Computed values

Ge₅Si (P2₁, #4), In_Si, site fraction 1/4 / HLE17 / calculated largest spacing between adjacent energy levels near the Fermi level: 0.287 eV / calculated highest occupied to lowest unoccupied eigenvalue gap: 0.000 eV
Rb₃NaMo₂O₈ (P3̄m1, #164), W_Mo, site fraction 1/6 / r2SCAN / calculated largest spacing between adjacent energy levels near the Fermi level: 5.028 eV / calculated highest occupied to lowest unoccupied eigenvalue gap: 5.028 eV [measured: undoped Rb3NaMo2O8 (P-3m1): optical gap = 4.84 eV (UV-vis-NIR diffuse reflectance edge)]
ordered Mg₀.₅Cd₀.₅Te (R3m, #160) / HSE06 / calculated largest spacing between adjacent energy levels near the Fermi level: 2.089 eV / calculated highest occupied to lowest unoccupied eigenvalue gap: 2.089 eV
Sr₄Al₆O₁₂S (I4̄3m, #217), Sn_Al, site fraction 1/12 / r²SCAN+D3(BJ) / calculated largest spacing between adjacent energy levels near the Fermi level: 2.537 eV / calculated highest occupied to lowest unoccupied eigenvalue gap: 0.256 eV
InGa3Al4P8 (P1), Zn substituting for Ga (site 2 of 3), 1 in 6 / LDA / calculated largest spacing between adjacent energy levels near the Fermi level: 1.312 eV / calculated highest occupied to lowest unoccupied eigenvalue gap: 0.000 eV
InGa₆AlSb₈ (P1, #1) / r²SCAN+rVV10 / calculated largest spacing between adjacent energy levels near the Fermi level: 0.321 eV / calculated highest occupied to lowest unoccupied eigenvalue gap: 0.321 eV
Na₂GaI₃ (C2/m, #12), Cl_I (site 1 of 2), site fraction 1/15 / HSE06 / calculated largest spacing between adjacent energy levels near the Fermi level: 3.361 eV / calculated highest occupied to lowest unoccupied eigenvalue gap: 3.361 eV
Ba2LaNbO6 (I4/m) / MS0 / calculated largest spacing between adjacent energy levels near the Fermi level: 3.577 eV / calculated highest occupied to lowest unoccupied eigenvalue gap: 3.577 eV
BaPbO3 (Imma), neutral Pb-on-Ba antisite, 30-atom cell / BEEF-vdW / calculated largest spacing between adjacent energy levels near the Fermi level: 0.481 eV / calculated highest occupied to lowest unoccupied eigenvalue gap: 0.481 eV
NbMoS₃Se, two-dimensional crystal / HSE06 / calculated largest spacing between adjacent energy levels near the Fermi level: 1.196 eV
LaAt3, sheet / LDA / calculated largest spacing between adjacent energy levels near the Fermi level: 1.841 eV / calculated highest occupied to lowest unoccupied eigenvalue gap: 1.841 eV
Al₄P₂AsSb (I4̄, #82) / PBEsol / calculated largest spacing between adjacent energy levels near the Fermi level: 1.069 eV / calculated highest occupied to lowest unoccupied eigenvalue gap: 1.069 eV
alpha-germanium(IV) nitride / HSE06 / calculated largest spacing between adjacent energy levels near the Fermi level: 3.837 eV / calculated highest occupied to lowest unoccupied eigenvalue gap: 3.837 eV
ordered In₀.₁Al₀.₉Sb (P1, #1), In_Al⁰ (site 4 of 9), supercell of 40 atoms / HISS / calculated largest spacing between adjacent energy levels near the Fermi level: 1.865 eV / calculated highest occupied to lowest unoccupied eigenvalue gap: 1.865 eV
RbNaPtF₆ (P312, #149), Arᵢ⁰, supercell of 27 atoms / DSH / calculated largest spacing between adjacent energy levels near the Fermi level: 9.373 eV / calculated highest occupied to lowest unoccupied eigenvalue gap: 9.373 eV
thortveitite (scandium pyrosilicate), In_Si, site fraction 1/8 / DD-PBE0 / calculated largest spacing between adjacent energy levels near the Fermi level: 5.455 eV / calculated highest occupied to lowest unoccupied eigenvalue gap: 1.463 eV / net spin magnetic moment per cell: 1 μ_B / maximum site-projected spin moment: 0.617 μ_B
Rb₂TeSe₂ (Cc, #9), V_Te⁰, supercell of 30 atoms / DD-PBE0 (remark: doubtful: a hybrid seldom loses a moment, so this one has probably kept a false state from its start) / calculated largest spacing between adjacent energy levels near the Fermi level: 0.926 eV / net spin magnetic moment per cell: 0.000 μ_B / maximum site-projected spin moment: 0.206 μ_B
Li₂FeBr₄ (Cmmm, #65) / optPBE-vdW (remark: doubtful) / calculated largest spacing between adjacent energy levels near the Fermi level: 0.440 eV
4H-tin(IV) sulfide, B_Sn, site fraction 1/8 / HSE06 / calculated largest spacing between adjacent energy levels near the Fermi level: 0.591 eV / calculated highest occupied to lowest unoccupied eigenvalue gap: 0.000 eV / net spin magnetic moment per cell: 1 μ_B / maximum site-projected spin moment: 0.227 μ_B [measured: undoped SnS2 (4-layer polytype, P63mc): band gap = 2.22 eV (optical absorption)]
LiAg₃I₄ (I4̄2m, #121), V_Ag⁰ (site 1 of 2), supercell of 32 atoms / HSE06 / calculated largest spacing between adjacent energy levels near the Fermi level: 3.161 eV / calculated highest occupied to lowest unoccupied eigenvalue gap: 0.000 eV
CdHg₂S₃ (I4̄m2, #119), V_S⁰ (next to 4 Hg), supercell of 30 atoms / HSE06 / calculated largest spacing between adjacent energy levels near the Fermi level: 1.623 eV / calculated highest occupied to lowest unoccupied eigenvalue gap: 1.623 eV
double perovskite barium holmium tantalate / HSE06 / calculated largest spacing between adjacent energy levels near the Fermi level: 5.004 eV / calculated highest occupied to lowest unoccupied eigenvalue gap: 5.004 eV / maximum site-projected spin moment: 3.936 μ_B
chalcopyrite copper gallium ditelluride (I4̄2d, #122) / DSH / calculated largest spacing between adjacent energy levels near the Fermi level: 1.639 eV / calculated highest occupied to lowest unoccupied eigenvalue gap: 1.639 eV [measured: band gap = 1.24 eV (chalcopyrite)]
hexagonal lanthanum(III) oxide, Pb_La, site fraction 1/18 / TASK / calculated largest spacing between adjacent energy levels near the Fermi level: 3.850 eV / calculated highest occupied to lowest unoccupied eigenvalue gap: 0.640 eV [measured: undoped La2O3 (P-3m1): band gap = 5.5 eV]